First-principles data

## ordered Cd₀.₆Zn₀.₄S₀.₆Se₀.₄ in R3m, rhombohedral, uniaxial [11̄00] strain of -4.5%, laterally clamped
mBJ results
orientationally averaged effective hole mass (harmonic average): 0.494 mₑ

## FeSi-type RuSi in P213, -1.5% biaxial strain in the (001) plane
DFT-HSE06 results
remark: doubtful: the step to a band edge, which was taken from another method's bands, may not hold here
calculated band gap: 0.60 eV
measured: unstrained RuSi (P213): band gap = 0.31 eV (activated resistivity)

## tetragonal tungsten disilicide, -1% equibiaxial strain in (001)
DFT-PBEsol results
out-of-plane strain ε_⊥ for the (001) orientation: 0.389 %

## SnSi5C4Ge2 in P3m1, +2.4% uniaxial strain along [1-100]
DFT-PBE results
lattice parameter a: 3.467 Å
unit-cell parameter c: 17.34 Å
ρ_calc: 4.226 g/cc
mean NN distance: 1.993 Å
minimum first-shell distance around Sn: 2.143 Å
longest Sn bond length in the first coordination shell: 2.150 Å